Simulation summary

Ge3S5Se (Cm), +1% biaxial strain in the (001) plane / rVV10 / softest optical mode frequency at q = 0 (negative if unstable) 61.69 cm⁻¹
CuAlSnSe4 (I-4), -2% biaxial strain in the (001) plane / LAK / strain energy per atom 4.164 meV atom⁻¹ / mean in-plane stress σ$_∥$ (positive = tensile) -1.205 GPa
tetragonal Li$_2$InBS$_4$ (I$\bar{4}$, no. 82) / PET-OMat-S (machine-learned potential) / formation energy -0.9 eV per atom
cubic BaPt$_4$Cd (F$\bar{4}$3m, no. 216) / HSE06 / bulk modulus K 136 GPa
monoclinic Cu$_2$HgGeSe$_3$Te (Cm, no. 8) / HISS (remark: doubtful) / calculated bandgap energy 0.9 eV
orthorhombic Ta$_4$GeSi$_7$ (Pmm2, no. 25) / r2SCAN / DOS near E$_F$ (about ±0.4 eV) 0.266 states/eV per atom
Ca3SiO (Imma), on the lattice of Sr3SiO / HSE06 / calculated direct band gap 0.897 eV [experimental value: unstrained Ca3SiO (Imma): band gap = 0.87 eV (powder, diffuse reflectance)]
monoclinic Y$_6$AlGaSe$_4$ (C2/m, no. 12), biaxially strained by +1% in the (001) plane / r2SCAN (remark: without LO-TO splitting) / highest Γ-point phonon frequency 303 cm⁻¹
tetragonal ScNi$_2$Si$_2$ (I4/mmm, no. 139) / MACE-MPA-0 (machine-learned potential) / V/N 14 Å³/atom
fluorite CdF$_2$, -2.25% strain applied along the [111] axis / PBEsol / calculated bandgap energy 2.9 eV [experimental value: unstrained CdF2 (Fm-3m): band gap = 8.0 eV (approximate value)]
trigonal CdZn$_2$Te$_3$ (P3m1, no. 156), pressurized to 1.5 GPa / HSE06 / lattice parameter a 4.388 Å / length of lattice vector c 10.83 Å / density ρ 5.757 g/cm3 / mean nearest-neighbour distance 2.661 Å / average Te-site bond length (4 nearest neighbors) 2.696 Å
hexagonal Ag$_3$Cu (P6$_3$/mmc, no. 194) / r2SCAN / V/N 16 Å³/atom
rhombohedral SrPbF$_6$ (R$\bar{3}$, no. 148), in the unit cell of BaPbF$_6$ / PBEsol / softest optical mode frequency at q = 0 (negative if unstable) -47.12 cm⁻¹ / one-third of the trace of the high-frequency dielectric tensor 2.674 / mean long-wavelength refractive index 1.635 / refractive index difference n$_e$ − n$_o$ 0.085
rhombohedral InGa$_3$P$_3$As (R3m, no. 160), in the unit cell of InGa$_3$P$_3$Sb / r2SCAN / mean nearest-neighbour distance 2.458 Å / average As-site bond length (4 nearest neighbors) 2.560 Å
rock-salt GaN (Fm-3m), -3% biaxial strain in the (111) plane / LDA (remark: doubtful: the pseudopotential, basis or grid may have caused an error) / softest optical mode frequency at q = 0 (negative if unstable) 379.9 cm⁻¹
epsilon-InSe, +2.4% strain along the [0001] axis, no transverse cell relaxation / HSE06+D3 / calculated bandgap energy 1.4 eV [experimental value: unstrained InSe (P-6m2): band gap = 1.31 eV (4 K, near-band-edge photoluminescence peak)]
monoclinic HfSnTiSe$_6$ (Cm, no. 8) / r2SCAN+D3(BJ) / formation energy -1.1 eV per atom
monoclinic Fr$_2$Rb$_2$Cu$_3$AgTe$_4$ (Cm, no. 8) / r2SCAN+rVV10 / CBM effective mass 0.13 m_e
LaIn2BiTe4 (P2/m), +3.6% biaxial strain in the (001) plane, other dimensions held / r2SCAN (remark: without LO-TO splitting) / highest Γ-point phonon frequency 122 cm⁻¹
tetragonal Mg$_2$WCu$_3$ (P4/mmm, no. 123) / MACE-MPA-0 (machine-learned potential) / bulk modulus K 114 GPa
MoP2 (C2/m), +3% biaxial strain in the (001) plane, other dimensions held / PET-OMat-S (machine-learned potential) (remark: without LO-TO splitting) / highest Γ-point phonon frequency 402 cm⁻¹
coesite (SiO2) (C2/c), +0.5% biaxial strain in the (010) plane / Vashishta (force field) / V/N 12 Å³/atom [experimental value: unstrained SiO2 (C2/c): volume = 11.38 Å³/atom (diffraction)]
hexagonal VNbCSn (P$\bar{6}$m2, no. 187) / PBEsol / bulk modulus K 173 GPa
orthorhombic Mn$_2$CoSn$_3$ (Cmmm, no. 65) / PBEsol+SOC (remark: doubtful: the result may owe much to the strain of another method's geometry) / DOS near E$_F$ (about ±0.2 eV) 0.938 states/eV per atom / maximum spin magnetic moment on a single atom 2.555 μ_B